Calculated properties

SnZrF₆ in No. 67 / r²SCAN+rVV10 / volume per atom: 13.8 Å³/atom; vs measured: SnZrF6 (P2/c): volume 13.83 Å³/atom (295 K, diffraction)
Yb₂BaSe₄ in No. 62 / r²SCAN+rVV10 / volume per atom: 28.0 Å³/atom; vs measured: volume 27.47 Å³/atom (100 K, diffraction)
InCu₂Ti₂ in No. 127 / r2SCAN / volume per atom: 15.6 Å³/atom
MgCu₂O₄ in No. 156 / r2SCAN / volume per atom: 10.1 Å³/atom
Os₂Ra₃O₉ in No. 166 / r2SCAN / volume per atom: 14.8 Å³/atom
Au₅Ag₂La₄ in No. 10 / r2SCAN / volume per atom: 25.5 Å³/atom
TcNa₂K₃O₆ in No. 12 / r2SCAN / volume per atom: 14.2 Å³/atom
Ag₄Pd₂Ba₃ in No. 12 / r2SCAN / volume per atom: 28.3 Å³/atom
Ir₂RhLa₄ in No. 12 / r2SCAN / volume per atom: 28.6 Å³/atom
Sc₈P₃Se₄ in No. 12 / r2SCAN / volume per atom: 20.4 Å³/atom
In₃MnNa₃O₈ in No. 166 / r²SCAN+U / volume per atom: 12.6 Å³/atom
NbTlRb₂Cl₆ in No. 87 / r²SCAN+rVV10 / volume per atom: 30.8 Å³/atom
Pu₂LiCs₃Br₉ in No. 164 / r²SCAN+rVV10 / volume per atom: 36.1 Å³/atom
PdRhBaSb₂ in No. 129 / r2SCAN / volume per atom: 23.8 Å³/atom
YSrSi₃ in No. 63 / r2SCAN / volume per atom: 22.1 Å³/atom
Al₄PtNi₃ in No. 123 / r2SCAN / volume per atom: 12.4 Å³/atom
Fe3Co4Ge in P4/mmm / r2SCAN / volume per atom: 11.6 Å³/atom
Ru₆La₂CaP₆ in No. 71 / r2SCAN / volume per atom: 17.4 Å³/atom
Gd2PCl2 in P-3m1 / r²SCAN+rVV10 / volume per atom: 25.4 Å³/atom
KCl₂F₈ in No. 97 / r2SCAN / volume per atom: 17.9 Å³/atom
TiK₂O₂S in No. 15 / r2SCAN / volume per atom: 19.2 Å³/atom
Ba₈As₅Te in No. 82 / r²SCAN+rVV10 / volume per atom: 35.8 Å³/atom
UAl₂Ba₃O₈ in No. 164 / r²SCAN+U / volume per atom: 16.2 Å³/atom
Ruddlesden-Popper Zr₂Ba₃S₇ in No. 139 / r²SCAN+rVV10 / volume per atom: 26.6 Å³/atom; vs measured: volume 26.55 Å³/atom (295 K, diffraction)
C5H14AsNO4 in P21 / r²SCAN+rVV10 / volume per atom: 8.3 Å³/atom; vs measured: volume 9.00 Å³/atom (293 K, diffraction)
PbFeSe₂O₈ in No. 12 / r²SCAN+U / volume per atom: 14.7 Å³/atom
C7H4Cl2N4 in P21/c / r²SCAN+rVV10 / volume per atom: 11.9 Å³/atom
EuCaNBr in No. 160 / r2SCAN / volume per atom: 21.5 Å³/atom
NaRbTe₅ in No. 8 / r²SCAN+rVV10 / volume per atom: 36.4 Å³/atom
YAu11Ga in C2/m / r2SCAN / volume per atom: 18.7 Å³/atom
La in P6/mmm / r2SCAN / volume per atom: 37.3 Å³/atom; vs measured: La (Fm-3m): volume 37.03 Å³/atom (diffraction)
Sn₂PdRhBa in No. 129 / r2SCAN / volume per atom: 23.9 Å³/atom